Computed values

At the r2SCAN+rVV10 level, Bi2Sn3Se3 in Pm-3m shows a density of 7.43 g/cm³, an energy above competing phases of 147 meV/atom, a cohesive energy of 3.16 eV/atom and a states at Fermi level of 0.20 per eV per atom.
At the r2SCAN+U level, orthorhombic NiFe2O4 (nickel ferrite) in Pmma, No. 51 shows a density of 5.30 g/cm³ and an energy above competing phases of 23 meV/atom. When NiFe2O4 (spinel, Fd-3m) is measured, the density is 5.38 g/cm³ (298 K).
At the r2SCAN+rVV10 level, orthorhombic Y2Sc2ZrP3 in Pnma, No. 62 shows a density of 4.66 g/cm³, an energy above competing phases of 83 meV/atom, a cohesive energy of 5.54 eV/atom and a states at Fermi level of 0.66 per eV per atom.
At the r²SCAN level, the (10-12) surface of Al2IrO6 in P-31c shows a surface energy of 1.27 J/m².
At the r2SCAN+U level, monoclinic Ca2Mn3O8 in C2/m, No. 12 shows a volume of 11.5 Å³ per atom. Experiment gives it a volume of 11.53 Å³/atom (diffraction).
According to r²SCAN, tetragonal RuAl2Sn4 in P4/mmm, No. 123 has a density of 6.76 g/cm³, an energy above competing phases of 225 meV/atom, a cohesive energy of 3.89 eV/atom and a states at Fermi level of 0.38 per eV per atom.
At the r2SCAN+rVV10 level, orthorhombic Zr3Se5 in Cmc21, No. 36 shows a density of 5.77 g/cm³, an energy above competing phases of 0 meV/atom, a cohesive energy of 5.52 eV/atom and a states at Fermi level of 0.47 per eV per atom.
At the r2SCAN+U level, orthorhombic Mn2SiO5 in Pnnm, No. 58 shows a largest atomic moment of 3.31 μB, a magnetisation of 0.00 T and a lead of parallel spins over the best other order of -29.9 meV per magnetic atom.
According to r²SCAN, monoclinic Fe6C in C2/m, No. 12 has a bulk modulus of 186 GPa.
According to r²SCAN, cubic FePtAl2 in Fm-3m, No. 225 has a formation energy of -0.69 eV per atom.
At the r²SCAN level, orthorhombic SrCaGe in Pnma, No. 62 shows a volume of 30.5 Å³ per atom. Measurements on it find a volume of 30.77 Å³/atom (diffraction).
According to r2SCAN+D4, trigonal S (sulfur) in P3121, No. 152 has a shear modulus of 8 GPa and a Young's modulus of 21 GPa. As measured, S (Fddd) has a Young's modulus of 19.5 GPa. As measured, S (amorphous, glassy) has a shear modulus of 2.1 GPa (273 K).
At the r²SCAN level, orthorhombic CaCdSe2 in Pmn21, No. 31 shows a density of 4.65 g/cm³, an energy above competing phases of 39 meV/atom and a cohesive energy of 3.56 eV/atom.
At the r2SCAN+rVV10 level, Fe3Co2Rh in P-3m1 shows a volume of 12.1 Å³ per atom.
At the r²SCAN level, tetragonal Pd5TlGe in P4/mmm, No. 123 shows a net magnetic moment of 0.00 μB per atom.
At the r2SCAN+rVV10 level, monoclinic MgAuInS2 in P21/m, No. 11 shows a formation energy of -0.93 eV per atom.
According to r2SCAN+rVV10, triclinic Sn2VO3(BO3) in P1, No. 1 has a volume of 13.3 Å³ per atom.
At the r2SCANh level, alpha-manganese dioxide shows a calculated least direct gap of 2.77 eV, a density of 4.35 g/cm³ and an energy above competing phases of 15 meV/atom. As measured, it has a density of 4230 kg/m³ (cryptomelane, α). As measured, MnO2 (β, P42/mnm) has a band gap of 0.26 eV.
According to r²SCAN, rhombohedral Li2Hf2IrPtAlSn in R3m, No. 160 has a calculated band gap of 1.68 eV.
According to r2SCAN+rVV10, tetragonal La2Pd2S5 in P42/m, No. 84 has a volume of 22.0 Å³ per atom.
According to r2SCAN+D4, orthorhombic Bi5O7I (001) in Ibca, No. 73 has an ionization potential of 5.57 eV.
According to r²SCAN, MgInO2 in P3 has a density of 5.69 g/cm³, an energy above competing phases of 87 meV/atom, a cohesive energy of 4.62 eV/atom and a states at Fermi level of 0.03 per eV per atom.
According to diffusion Monte Carlo on cohesion (with LDA's fixed nodes, against r2SCAN+rVV10), o-phosphorus pentoxide has a correction by diffusion Monte Carlo to the cohesive energy of -0.11 eV per atom.
At the r²SCAN level, rhombohedral GaTa3N6 in R-3, No. 148 shows a volume of 11.3 Å³ per atom.